Benchmark for Zn2(AsO4)(OH) (P-1)

Volume. Calculations give 11.29 Å³/atom with r2SCAN+rVV10, 11 Å³/atom with LDA, 12.26 Å³/atom with MACE-MPA-0 (machine-learned potential), 11.83 Å³/atom with GGA-PBE, 11.52 Å³/atom with GGA-PBEsol and 11.53 Å³/atom with r²SCAN. Measurements give 11.64 Å³/atom (diffraction).

Density. Calculations give 4.59 g/cm³ with r²SCAN, 4.591 g/cm³ with GGA-PBEsol, 4.34 g/cm³ with GGA-PBE and 4.68 g/cm³ with r2SCAN+rVV10. Experiment gives 4.55 g/cm³ (paradamite, measured specific gravity).